First-principles data

Calculations on La2NiSe2S2 in I4/mmm with r2SCAN yield a volume per atom of 22.8 Å3/atom. Calculations on Ho3Zr2Al4 in P6_3/mcm with PBEsol yield a volume per atom of 21.8 Å3/atom. With PBEsol, we obtain for Li2HfPt3Be12 in Imm2 a volume per atom of 9.9 Å3/atom. With r2SCAN, we obtain for NiOsTe4 in P2_1/c a volume per atom of 22.7 Å3/atom. With r2SCAN, we obtain for CaFeH3 in Pm-3m a volume per atom of 8.6 Å3/atom. With r2SCAN, we obtain for orthorhombic VIr a volume per atom of 13.6 Å3/atom. Measurements on it find a volume of 13.67 Å³/atom (diffraction). Calculations on TaZn2 in Fd-3m with r2SCAN+rVV10 yield a volume per atom of 14.4 Å3/atom. Calculations on Sr3NiO4 in Pnma with r2SCAN+rVV10 yield a volume per atom of 14.8 Å3/atom.